Calculated properties

When fcc metallic silver is calculated with r²SCAN, the volume is 17.3 Å³ per atom. Measurements on it find a volume of 16.87 Å³/atom (diffraction).
When Ge1 Hf1 O8 Si2 (Imm2) (+1% biaxial strain in the (001) plane) is calculated with PBEsol, the volume is 9.7 Å³ per atom.
When Ge3 Ni3 Pt1 Si1 (Pm) (-2.4% uniaxial strain along [001]) is calculated with PBE, the volume is 14.0 Å³ per atom.
We ran SevenNet-l3i5 (machine-learned potential) on Cs2 Fe1 Ga1 S4 (C2) (+3% biaxial strain in the (001) plane) and found that its volume is 33.5 Å³ per atom.
We ran SevenNet-0 (machine-learned potential) on gamma-YDS and found that its volume is 13.3 Å³ per atom. As measured, Y2Si2O7 (C2/m) has a volume of 12.91 Å³/atom (100 K, diffraction).
When Cd2 Te3 Zn1 (I-4m2) (-2% biaxial strain in the (001) plane) is calculated with Stillinger-Weber (force field), the volume is 31.4 Å³ per atom.
When Pt1 Ru3 (P-6m2) is calculated with LDA, the volume is 13.5 Å³ per atom.
When Co3 Pd1 (Cmmm) is calculated with EAM (force field), the volume is 12.3 Å³ per atom.
We ran PET-MAD-S 1.6 (machine-learned potential) on Ba4 Nb2 O9 (P6₃/m) (+1.6% biaxial strain in the (0001) plane) and found that its volume is 17.9 Å³ per atom.
When Ba1 H6 Pb1 (R-3m) is calculated with WC, the volume is 13.1 Å³ per atom.
We ran PBE on stannic selenide (SnSe₂) (Fd-3m) and found that its volume is 28.2 Å³ per atom. As measured, SnSe2 (P-3m1) has a volume of 25.74 Å³/atom (diffraction).
We ran PET-OMat-S+D3(BJ) (machine-learned potential) on Ag1 Au1 Te1 (Cmcm) (-4.5% uniaxial strain along [001]) (remark: doubtful: it relaxed to a cell whose proportions differ from the given one's by over 8%) and found that its volume is 23.3 Å³ per atom.
When Bi2 Ge1 S2 Te2 (I-4m2) is calculated with PBE, the volume is 28.7 Å³ per atom.
We ran PET-OMat-S (machine-learned potential) on WO2F (P4/mmm) and found that its volume is 15.5 Å³ per atom.
When dibismuth tritelluride (Bi₂Te₃) (R-3m) is calculated with GFN1-xTB (tight binding), the volume is 30.2 Å³ per atom. As measured, it has a volume of 33.87 Å³/atom (diffraction).
We ran PBEsol on O9 Te2 V2 (Fdd2) (+3% biaxial strain in the (001) plane) and found that its volume is 13.5 Å³ per atom. In the lab, unstrained O9 Te2 V2 (Fdd2) shows a volume of 13.21 Å³/atom (diffraction).
When nickel monoaluminide (NiAl) (Amm2) (started as Amm2) is calculated with EAM (force field), the volume is 14.1 Å³ per atom. As measured, NiAl (Pm-3m) has a volume of 11.96 Å³/atom (diffraction).
When Ba2SrTi3O9 (Cmmm) (+1.2% uniaxial strain along [100]) is calculated with SevenNet-l3i5 (machine-learned potential), the volume is 12.9 Å³ per atom.
We ran PBEsol on Ca1 Hf2 O6 Pb1 (Pmm2) (at 6 GPa) and found that its volume is 13.3 Å³ per atom.
We ran PBE on dicopper oxide (Cu₂O) (Pn-3m) and found that its volume is 13.5 Å³ per atom. When it is measured, the volume is 12.97 Å³/atom (diffraction).
When Zn4HgTe5 (Imm2) is calculated with PBE, the volume is 30.8 Å³ per atom.
When ordered Sn₀.₀₆₂₅Ge₀.₃₁₂₅Si₀.₆₂₅ (P1) (-1.2% uniaxial strain along [010]) is calculated with PBEsol, the volume is 21.6 Å³ per atom.
We ran optB88-vdW on 3R-niobium(IV) selenide and found that its volume is 23.0 Å³ per atom. Experimentally, NbSe2 (R3m) has a volume of 21.62 Å³/atom (diffraction).
When Pb1 Te2 Zn1 (P-4m2) is calculated with PET-OMat-S (machine-learned potential), the volume is 38.2 Å³ per atom.